Calculated properties

- HfTiN2 (P6_3/mmc), (11-20) face, 4.6 Å film: HSE06 hybrid DFT calculated energy gap 0.00 eV
- Y3IrAu2In3 (P-62m): v2-sregTM electronic DOS in a window of about ±0.2 eV centered on the Fermi energy 0.697 states/eV per atom
- Ag2SiTe3 (Cmc2_1): r2SCAN meta-GGA electron effective mass m* 0.12 m0
- Au8Cu3 (C2/m), neutral interstitial H, 33-atom cell, Cu-rich: vdW-DF3-opt1 (remark: doubtful: it includes the strain energy of another functional's geometry) formation enthalpy 0.54 eV
- W4Ir5Zn (P4/mmm), (110) face, 7.8 Å film: HSE06 hybrid DFT electronic DOS in a window of about ±0.2 eV centered on the Fermi energy 0.578 states/eV per atom
- NaCuZrS3 (Cmcm), substitutional Hg on the Cu site, 1 in 6: HSE06 hybrid DFT calculated largest gap near EF 1.452 eV, calculated gap between the highest occupied and lowest unoccupied levels 0.000 eV [measured: undoped NaCuZrS3 (Cmcm): band gap 1.4 eV (powder, diffuse reflectance)]
- TiCoGe2 (P4/nmm), (100) face, 7.4 Å film: r2SCAN meta-GGA E_vac − EF 4.43 eV
- BaAu3Si (I4mm), (100) face, 7.0 Å film: TM (remark: doubtful: it includes the strain energy of another functional's geometry) γ_surf 0.91 J m⁻²
- Zr4CuSe4S4 (F-43m), (001) surface, 10.4 Å film: r2SCAN meta-GGA average nearest-neighbor distance 2.493 Å, film thickness measured between the outermost atomic centers 8.082 Å, shortest interatomic distance 2.324 Å
- Zn3Al (P4/mmm), (110) face, 9.8 Å film: r2SCAN+D3(BJ) γ_surf 1.38 J m⁻²
- Ti8Si (I4/mmm), (100) face, 4.3 Å film: HSE06 hybrid DFT calculated energy gap 0.00 eV
- copper germanium sulphide (Imm2), (100) face, 5.6 Å film: DFT (PBEsol) conduction band minimum below the vacuum level 5.05 eV
- BaO8Cl2 (Fddd), substitutional F on the O site (2-fold site), 1 in 32: r2SCAN meta-GGA energy of substitution -0.10 eV
- W2MoTe6 (P-6m2), substitutional Cr on the Mo site, 1 in 4: HSE06 hybrid DFT calculated largest gap near EF 0.935 eV, calculated gap between the highest occupied and lowest unoccupied levels 0.935 eV
- V2W (Fd-3m), neutral V-on-W antisite, 24-atom cell, W-rich: HSE06 hybrid DFT (remark: doubtful: it includes the strain energy of another functional's geometry) formation enthalpy 0.32 eV
- FeBi2HfO6 (P2_1/c), substitutional Pb on the Bi site, 1 in 8: revPBE0 net spin magnetization integrated over the cell 17 μ_B, largest atomic spin magnetic moment 4.170 μ_B
- MgSnP (P4/nmm), (100) surface, 17.5 Å film: DFT-LDA (remark: doubtful: it includes the strain energy of another functional's geometry) γ_surf 0.54 J m⁻²
- purple plague (AuAl2), substitutional Mn on the Al site, 1 in 16: DFT (PBEsol) electronic DOS in a window of about ±0.4 eV centered on the Fermi energy 0.340 states/eV per atom, spin polarisation near the Fermi level -2.78 %, net spin magnetization integrated over the cell 3.682 μ_B, largest atomic spin magnetic moment 3.720 μ_B
- Zn2GeSiN4 (Pm), neutral antisite N on the Zn sublattice (4-fold site), 32-atom cell, from the pure elements: DFT (PBEsol) formation enthalpy 4.74 eV
- Sr3In11 (C2/m), substitutional K on the Sr site (12-fold site), 1 in 6: rMS-RPBEl electronic DOS in a window of about ±0.4 eV centered on the Fermi energy 0.378 states/eV per atom
- ScCu4P2 (P4_2/mnm), neutral missing Cu atom, 28-atom cell: optPBE-vdW electronic DOS in a window of about ±0.4 eV centered on the Fermi energy 0.281 states/eV per atom
- LaBiIn2O6 (Pmn2_1): SevenNet-0 (machine-learned potential) Γ-point frequency of the computational cell's topmost phonon branch 543.0 1/cm, mixing enthalpy with respect to Pnma LaInO3 and Pnma BiInO3 10.02 meV/atom
- Sc6AlN7 (C2/m): r2SCAN+D3(BJ) E_f -2.11 eV atom⁻¹
- RbSbTe2 (R3m), (11-20) face, 4.4 Å film: r2SCAN meta-GGA ionisation energy 4.22 eV